First-principles data

[r2SCAN+rVV10] Ag2CdSiTe3Se (Cm): formation energy = -0.2 eV atom⁻¹
[r2SCAN+rVV10] tetragonal SiS₂: formation energy = -0.7 eV atom⁻¹; vs experiment: SiS2 (Ibam): formation enthalpy -250 kJ/mol (298 K, thermochemical tables)
[r2SCAN+rVV10] SbAsF₆OHCl₃ (Pnma): formation energy = -1.7 eV atom⁻¹
[r2SCAN+rVV10] sulvanite-type NbCu₃Te₄: formation energy = -0.3 eV atom⁻¹
[r²SCAN] barium scandium sulfide Ba₃Sc₂S₆ (I4/mmm): formation energy = -2.3 eV atom⁻¹
[r2SCAN+rVV10] N₂H₁₁SO₈P (P2₁): formation energy = -1.2 eV atom⁻¹